Formula; Space group; System; Theory; Result; measured
IrB; No. 63; at the lattice parameters of NiB; r2SCAN+rVV10+SOC; "D(E) averaged from about 0.2 eV below to about 0.2 eV above EF 0.263 states/eV per atom; Fermi-surface average of vF 6.071 10⁵ m/s"; -
Bi2O2Te; No. 139; +3% axial strain along [001] at fixed cross-section; r2SCAN; "D(E) averaged from about 0.2 eV below to about 0.2 eV above EF 0.052 states/eV per atom; strain-induced change in total energy 5.901 meV per atom; applied uniaxial stress (σ > 0 for tension) 2.995 GPa"; -
MgTi2Rh; No. 99; at 6 GPa; optB86b-vdW; "D(E) averaged from about 0.2 eV below to about 0.2 eV above EF 0.460 states/eV per atom; Fermi-surface average of vF 3.617 10⁵ m/s"; -
Rh3Al5; No. 99; -; MS-B86bl; D(E) averaged from about 0.2 eV below to about 0.2 eV above EF 0.434 states/eV per atom; -
Al; Fm-3m; +2.25% shear strain between [001] and [110]; PBEsol; "D(E) averaged from about 0.2 eV below to about 0.2 eV above EF 0.386 states/eV per atom; Fermi-surface average of vF 14.78 10⁵ m/s; direction-averaged ωp 12.38 eV; (ρλ)_avg over directions 5.141 10⁻¹⁶ Ω m²; strain-induced change in total energy 1.185 meV per atom; tangential stress 1.111 GPa"; unstrained Al (Fm-3m): plasma energy 14.9 eV, product of resistivity and mean free path 7.6 10⁻¹⁶ Ω m² (single crystal, by Fuchs' model, residual resistivity against thickness)
Zr2CuZn6; P6/mmm; -; rev-vdW-DF2; D(E) averaged from about 0.2 eV below to about 0.2 eV above EF 0.450 states/eV per atom; -
TaNbV4; No. 216; -; rVV10; D(E) averaged from about 0.2 eV below to about 0.2 eV above EF 1.646 states/eV per atom; -
rock-salt NbC; Fm-3m; -1% biaxial strain in the (110) plane; HSE06; "D(E) averaged from about 0.2 eV below to about 0.2 eV above EF 0.289 states/eV per atom; Fermi-surface average of vF 10.09 10⁵ m/s; strain-induced change in total energy 4.342 meV per atom; average in-plane stress (tensile positive) -6.691 GPa"; -
Sr2NiO2F2; No. 139; -; BLYP; "D(E) averaged from about 0.2 eV below to about 0.2 eV above EF 0.363 states/eV per atom; spin polarization near the Fermi level -58.43 %; largest local spin magnetic moment μ_spin 0.574 μB"; -
RuRh2Pt; I4/mmm; -; LDA; "D(E) averaged from about 0.2 eV below to about 0.2 eV above EF 1.134 states/eV per atom; Fermi-surface average of vF 4.631 10⁵ m/s"; -
ReB3; No. 166; -; HSE06; D(E) averaged from about 0.2 eV below to about 0.2 eV above EF 0.251 states/eV per atom; -
YHf2Rh3; No. 123; -; LDA; D(E) averaged from about 0.2 eV below to about 0.2 eV above EF 0.803 states/eV per atom; -
Al4N3Sb; No. 8; -; LDA; D(E) averaged from about 0.2 eV below to about 0.2 eV above EF 0.231 states/eV per atom; -
TiZn2Ge; No. 123; -; r2SCAN; "D(E) averaged from about 0.2 eV below to about 0.2 eV above EF 0.298 states/eV per atom; Fermi-surface average of vF 6.470 10⁵ m/s; direction-averaged ωp 5.244 eV; unscreened plasma energy in the basal plane 5.459 eV; Drude plasma energy ħω_p along the c axis 4.783 eV; (ρλ)_avg over directions 14.20 10⁻¹⁶ Ω m²"; -
CuNb2Sb3; P-4m2; -; r2SCAN; D(E) averaged from about 0.2 eV below to about 0.2 eV above EF 0.543 states/eV per atom; -
NiAs-type ScTe; -; -; WC; "D(E) averaged from about 0.2 eV below to about 0.2 eV above EF 0.807 states/eV per atom; Fermi-surface average of vF 3.301 10⁵ m/s"; -